Calculated properties

Formula & Symmetry & System & observed & Functional & Atomic volume [A^3/atom] \\
\hline
FeKMnP$_2$ & P4$_2$/mmc & - & - & r²SCAN+rVV10 & 20.3 \\
B$_3$Ba$_4$LiN$_6$ & R3m & - & - & r²SCAN & 17.6 \\
AlFe$_2$Re & P4/mmm & - & - & r²SCAN & 12.9 \\
InPt$_4$Tm & F$\bar{4}$3m & - & - & r²SCAN & 18.0 \\
Br$_4$ClOPS & P2$_1$/m & - & - & r²SCAN+D4 & 31.0 \\
CuRb$_2$S$_4$V & Fddd & - & volume 26.55 Å³/atom (293 K, diffraction) & GGA-PBE & 28.0 \\
HB2O2 & I-42d & - & - & GGA-PBE & 32.6 \\
Cs2ZnCl2F2 & Pnma & - & - & r²SCAN+rVV10 & 26.9 \\
AsI$_2$Y$_2$ & P$\bar{3}$m1 & - & - & r²SCAN+rVV10 & 31.6 \\
KAlSiS4 & P422 & - & - & r²SCAN & 26.3 \\
NbPbRh & F$\bar{4}$3m & - & - & r²SCAN & 20.4 \\
MoO$_5$P & P4/n & - & MoO5P (Cc): volume 12.23 Å³/atom (300 K, diffraction) & r²SCAN+rVV10 & 11.4 \\
CoO$_4$V & Cc & NM calculation & - & r²SCAN+U & 9.3 \\
Ba$_2$PbPd$_2$ & P4/mbm & - & - & r²SCAN & 28.9 \\
Cs$_3$TaTe$_4$ & P$\bar{4}$2$_1$c & - & - & GGA-PBE & 51.0 \\
Cs2WO4 & Pnma & - & - & HSE & 24.5 \\
chalcopyrite Ga$_{0.5}$Al$_{0.5}$N & - & - & - & GGA-PBE & 11.2 \\
BaMo$_2$O$_6$Sr & P4/mmm & - & - & r²SCAN & 13.0 \\
LuCu3Fe4O12 & Im-3 & - & volume 9.74 Å³/atom (300 K, diffraction) & r²SCAN+U & 9.9 \\
CaCoGdO$_4$ & I4mm & - & - & r²SCAN & 11.4 \\
CuFe$_2$Ge & F$\bar{4}$3m & - & - & r²SCAN & 12.3 \\
CrNa$_2$O$_3$ & Fddd & - & - & r²SCAN+U & 10.3 \\
Ti2Ta5Ga3C4 & P63/mmc & - & - & GGA-PBEsol & 13.4 \\
BeF$_6$MgNa$_2$ & Fm$\bar{3}$m & - & - & r²SCAN & 10.1 \\